Calculated properties

rev-vdW-DF2 gives w-indium(III) nitride (remark: without LO-TO splitting) a highest Γ-point phonon frequency of 560 1/cm. When InN (F-43m) is measured, the highest zone-centre phonon is 457 cm⁻¹ (film, Raman scattering).
DFT-PBEsol gives delta-Pd2Al3 (remark: without LO-TO splitting) a highest Γ-point phonon frequency of 340 1/cm.
hybrid DFT (HSE06) gives TiCu2Al (Fm-3m, #225) (-1.6% biaxial strain parallel to (001)) (remark: without LO-TO splitting) a highest Γ-point phonon frequency of 303 1/cm.
DFT-PBEsol gives Hf2CuRh (P4/mmm, #123) (remark: without LO-TO splitting) a highest Γ-point phonon frequency of 161 1/cm.
DFT (r2SCAN) gives YbWF6 (Fm-3m, #225) (remark: without LO-TO splitting) a highest Γ-point phonon frequency of 599 1/cm.
MACE-MPA-0 (machine-learned potential) predicts that K2NaNbO4 (I-4, #82) (remark: without LO-TO splitting) has a highest Γ-point phonon frequency of 753 1/cm.
DFT-PBEsol predicts that ordered Rb0.8K0.2H (R-3m, #166) (lattice fixed to that of Cs4KH5) (remark: without LO-TO splitting) has a highest Γ-point phonon frequency of 661 1/cm.
DFT (r2SCAN) predicts that CrVO4-type aluminum orthophosphate (remark: without LO-TO splitting) has a highest Γ-point phonon frequency of 1210 1/cm.
HISS predicts that NbPt2 (Immm, #71) (uniaxial strain ∥ [010]: +1%) (remark: without LO-TO splitting) has a highest Γ-point phonon frequency of 204 1/cm.
PET-MAD-S 1.6+D3(BJ) (machine-learned potential) gives Rb2CdF2Cl2 (I4/mmm, #139) (6 GPa) (remark: without LO-TO splitting) a highest Γ-point phonon frequency of 450 1/cm.
DFT (r2SCAN) predicts that Al2SiTe (I-42d, #122) (under +0.75% shear between [001] and [100]) (remark: without LO-TO splitting) has a highest Γ-point phonon frequency of 470 1/cm.
hybrid DFT (HSE06) predicts that CdNiC2O6 (R-3, #148) (-2% biaxial strain parallel to (0001)) (remark: without LO-TO splitting) has a highest Γ-point phonon frequency of 1477 1/cm.